Computed values

## γ''-FeN, at a pressure of 6 GPa
DFT-PBE results
remark: doubtful
average volume per atom: 9.4 A^3/atom
lab value: FeN (F-43m) at ambient pressure: volume = 9.99 Å³/atom (diffraction)

## LuGaYN3 (No. 44)
PBE0@PBE results
calculated direct gap Eg,dir: 3.152 eV

## Na2Se (No. 194)
DFT-PBE results
K0: 24 GPa

## W4Se3Te5 (P3m1), +1.6% biaxial strain in the (0001) plane, other dimensions held
rev-vdW-DF2 results
orientationally averaged effective hole mass (harmonic average): 1.286 mₑ
energy relative to the unstrained structure: 6.468 meV atom⁻¹
average in-plane stress (tensile positive): 2.734 GPa